Compound; Symmetry; System; Functional; Remark; Result; lab value
Hf6W3Pd2Au; Cmmm; -; HSE; -; cell volume per atom 19 Å³ per atom; -
Na2TlBiBr6; R3; -; GGA-PBEsol; -; "directionally averaged hole effective mass (harmonic mean) 0.831 m_0; G_VRH 4.97 GPa; Young's modulus (Voigt–Reuss–Hill average) 13.53 GPa; elastic stiffness coefficient c11 22.04 GPa; elastic stiffness coefficient c12 13.84 GPa; elastic stiffness coefficient c13 12.96 GPa"; -
AgP2; P2_1/c; -; r²SCAN; -; "minimum optical phonon frequency ω_min at the Γ point (imaginary modes negative) 53.09 1/cm; mean phonon thermal conductivity κph at a temperature of 300 K 1.273 W m⁻¹ K⁻¹; directionally averaged lattice thermal conductivity at 300 K without isotope scattering 1.274 W m⁻¹ K⁻¹"; thermal conductivity 1.2 W/(m K) (polycrystal, 295 K, less the electrons' part, lattice part of the measured thermal conductivity)
KGaGeSeS3; P1; -; HLE17; -; computed electronic band gap 2.8 eV; -
CsYTe2; R3m; -; vdW-DF-C09; doubtful: it includes the strain energy of another functional's geometry; heat of formation -1.5 eV atom⁻¹; -
MgCd4Te5; R3m; +2.25% uniaxial strain along [1-100]; LDA; -; "E(ε) − E(0) 2.278 meV/atom; tension-positive uniaxial stress 0.952 GPa"; -
CsCu2BiCl6; R-3; -; EV93; -; computed electronic band gap 2.2 eV; -
HfCrSi2C4; P3m1; in the HfMoSi2C4 lattice; r2SCAN+SOC; -; net spin moment 0.2 Bohr magnetons per atom; -
Sr2CuZn; R3m; uniaxial strain ∥ [11-20]: +3.6%, transverse dimensions constant; r²SCAN; -; computed electronic band gap 0.0 eV; -
CuZrSn; P6_3mc; -; GGA-PBEsol; -; heat of formation -0.5 eV atom⁻¹; -
zinc-blende MgTe; -; -3.6% [001] uniaxial strain; r²SCAN; -; cell volume per atom 33 Å³ per atom; unstrained MgTe (P63mc): volume 33.00 Å³/atom (diffraction)
RbNaZnS2; C2/c; -; GGA-PBEsol; -; cell volume per atom 25 Å³ per atom; -
La2AuAl7; P-4m2; -; r²SCAN; -; "ρ 5.263 g/cc; avg. NN distance rNN 2.741 Å; lattice parameter a 4.355 Å; lattice parameter c 11.04 Å; mean distance between the lanthanum site and the 16 closest atoms 3.425 Å"; -
Zr2TaNb5Se12; P1; -; SCAN+rVV10; doubtful: it includes the strain energy of another functional's geometry; heat of formation -1.0 eV atom⁻¹; -
ZrTiMo; I4mm; -; MACE-MPA-0 (machine-learned potential); -; "elastic stiffness coefficient c44 20.38 GPa; Voigt-Reuss-Hill Poisson ratio ν_VRH 0.383; speed of sound (longitudinal, polycrystalline) 4.714 km/s; vt (polycrystal) 2.051 km/s; Debye temperature from elastic wave velocities 260.2 K"; -
Sc2Al; I4/mmm; -; HSE; -; computed electronic band gap 0.0 eV; -